Q: What does MACE-MPA-0 (machine-learned potential) give for orthorhombic intermetallic Fe₃CoNi₂Sn₆ (space group #65)?
A: The bulk modulus is 110 GPa.

Task: estimate the PBEsol result for monoclinic InAlPSb (space group #8) (remark: doubtful: it includes the strain energy of another functional's geometry).
Answer: energy of mixing from In2PSb and Al2PSb in the Cm structure 17.35 meV/atom

Task: estimate the non-SCC DFTB (tight binding) result for the (110) surface of stishovite (SiO2) (space group P42/mnm) (14.8 Å film).
Answer: surface energy 0.66 J/m²
Measurements on SiO2 (phase not stated) find a mean surface energy of 0.287 J/m² (surface free energy in vacuo).

Q: What does PBE give for the (010) facet of monoclinic indium gallium aluminum nitride (InGaAlN₃) (space group #8) (9.7 Å slab) (remark: doubtful: it includes the strain energy of another functional's geometry)?
A: The surface energy is 1.65 J/m².

Task: estimate the PBEsol result for the (100) facet of orthorhombic tantalum tungsten oxide (TaWO₄) (space group #65) (14.0 Å slab).
Answer: density of states within about 0.2 eV of the Fermi level 0.461 states/eV per atom

Q: What does MACE-MPA-0+D3(BJ) (machine-learned potential) give for monoclinic BaSeO₃ (space group #11)?
A: The formation energy is -2.13 eV per atom.
When BaSeO3 (P21/m) is measured, the formation enthalpy is -1040.6 kJ/mol (single crystal, 298 K).

Q: What does revPBE give for neutral silicon on the ruthenium site in tetragonal strontium hafnium ruthenium silicide (SrHfRu₂Si₂) (space group #99) (24 atoms per supercell)?
A: The density of states within about 0.4 eV of the Fermi level is 0.597 states/eV per atom.

Q: What does PET-OMAD-S (machine-learned potential) give for the (010) facet of orthorhombic ordered Sc₀.₈Al₀.₂N (space group #71) (8.9 Å slab)?
A: The surface energy is 1.22 J/m².

Q: What does PET-OMat-S (machine-learned potential) give for the (001) facet of orthorhombic nickel sulfide (NiS₂) (space group #62) (11.1 Å slab)?
A: The surface energy is 0.34 J/m².

Q: What does r2SCAN give for a neutral aluminum vacancy (site 1 of 3) in triclinic sodium aluminum oxide (Na₇Al₃O₈) (space group #2) (36 atoms per supercell)?
A: The net spin moment of the cell is 3 μB and the largest spin moment on one atom is 0.846 μB.

Task: estimate the PET-OMat-S (machine-learned potential) result for neutral interstitial sulfur in hexagonal MoSSe (space group #187) (supercell size: 24 atoms, reference: pure elements) (remark: doubtful: it includes the strain energy of another functional's geometry).
Answer: formation energy 2.68 eV

Task: estimate the r2SCAN result for a (001) slab of titanium carbide (TiC) (with a thickness of about 9 Å).
Answer: density of states within about 0.2 eV of the Fermi level 0.153 states/eV per atom

Q: What does revPBE+D3(BJ) give for a neutral lead vacancy in tetragonal barium calcium lead oxide (BaCa₂PbO) (space group #123) (supercell size: 30 atoms, reference: pure elements)?
A: The formation energy is 2.72 eV.

Task: estimate the HSE06@PBE result for the (101̄0) facet of wurtzite CdTe (space group #186) (15.9 Å slab).
Answer: computed smallest direct gap 1.843 eV
When CdTe (P63mc) is measured, the band gap is 1.47 eV (film, UV-Vis absorption).

Task: estimate the LDA result for a phosphorus dopant on a tellurium site (site 6 of 6) in trigonal ordered Hg₀.₅Zn₀.₅Te (space group #156) (doped with 5.56% phosphorus).
Answer: computed gap between filled and empty levels 0.000 eV

Task: estimate the optB88-vdW result for L21 SnMnNi₂.
Answer: density of states within about 0.4 eV of the Fermi level 0.657 states/eV per atom, spin polarisation near the Fermi level -26.24 % and largest spin moment on one atom 3.387 μB

Q: What does PBEsol give for the (101̄1) facet of rhombohedral ordered Si₀.₅Sn₀.₅ (space group #166) (10.7 Å thick hydrogen-passivated film) (remark: doubtful)?
A: The density of states within about 0.2 eV of the Fermi level is 0.048 states/eV per atom.

Q: What does r2SCAN+D3(BJ) give for the (010) facet of monoclinic ordered CdSe₀.₂₅Te₀.₇₅ (space group #8) (11.5 Å slab)?
A: The computed band gap is 1.70 eV.

Task: estimate the r2SCAN result for the (010) surface of TiVO4 (space group Cmmm) (9.9 Å film).
Answer: magnetic moment 0.17 μB per atom

Q: What does PBE give for the (001) facet of rock salt NiO (6.1 Å slab) (remark: not the ground state)?
A: The magnetic moment is 0.53 μB per atom.

Task: estimate the PET-OMat-S (machine-learned potential) result for the (110) facet of α-InCuSe₂ (4.1 Å slab).
Answer: surface energy 0.28 J/m²

Q: What does PBE give for MgAl2S2Se2 (space group I41md)?
A: The computed widest gap near the Fermi level is 1.870 eV and the computed gap between filled and empty levels is 1.870 eV.

Q: What does PBEsol give for the (112̄0) facet of trigonal In₂NP (space group #156) (3.8 Å slab)?
A: The electron affinity is 3.80 eV.

Q: What does PBEsol give for the (001) facet of monoclinic intermetallic Co₃Cu₂ (space group #12) (11.8 Å slab)?
A: The surface energy is 2.36 J/m².